DFT results

HSE run on SnSiO₄ (F222) finished: calculated minimum direct band gap = 4.262 eV
GW (G₀W₀@PBE) run on GeCO₄ (F4̄3m) finished: calculated minimum direct band gap = 5.950 eV
GGA-PBEsol run on HfSn₃Se₈, freestanding sheet, +1% biaxial strain in its plane (remark: doubtful: the gap is so narrow that the bands may be crossed or inverted) finished: calculated minimum direct band gap = 0.643 eV
SCAN run on WSSe (P3̄m1) finished: calculated minimum direct band gap = 1.760 eV [lab value: WSSe (alloy, P63/mmc): optical gap 1.77 eV (1 layer, micro-photoluminescence peak)]
HSE06@PBE run on barium stannate (Imma), +0.8% uniaxial strain along [001] finished: calculated minimum direct band gap = 2.469 eV [lab value: unstrained BaSnO3 (Pm-3m): smallest direct gap 3.5 eV (single crystal, onset of direct absorption, approximate, ellipsometry)]
r²SCAN+D3(BJ) run on CdSSe₄ (Pmn2₁), -0.8% uniaxial strain along [100] finished: calculated minimum direct band gap = 0.907 eV
HSE06@PBE run on W₄Se₇Te (Pm), -0.8% biaxial strain in the (001) plane finished: calculated minimum direct band gap = 1.514 eV
GGA-PBEsol run on LiGaAsCl (I2₁2₁2₁), +2% biaxial strain in the (010) plane, other dimensions held finished: calculated minimum direct band gap = 1.181 eV
r²SCAN run on CsGaO2 (Fd-3m), at 15 GPa finished: calculated minimum direct band gap = 4.966 eV
GFN1-xTB (tight binding) run on Si5C3Ge2 (I-4m2), +3% biaxial strain in the (001) plane (remark: doubtful: the gap is so narrow that the bands may be crossed or inverted) finished: calculated minimum direct band gap = 0.246 eV
HSE06@PBE run on Ga₄Al₃As₇ (Cm), -2.4% biaxial strain in the (100) plane finished: calculated minimum direct band gap = 2.056 eV
PBE0@PBE run on Rb₄HCl₃ (P4/mmm), -1% biaxial strain in the (100) plane finished: calculated minimum direct band gap = 5.322 eV
HSE06@PBE run on Cd4HgTe5 (Cm) finished: calculated minimum direct band gap = 1.101 eV [lab value: Cd4HgTe5 (alloy, F-43m): band gap 1.05 eV (300 K, optical transmission)]
HSE06@PBE run on W₃MoSe₈ (Pmm2) finished: calculated minimum direct band gap = 1.479 eV
HSE03 run on SnSSe, sheet finished: calculated minimum direct band gap = 1.980 eV
r²SCAN run on Pb₃HfSn₂O₉ (Cmmm) finished: calculated minimum direct band gap = 3.187 eV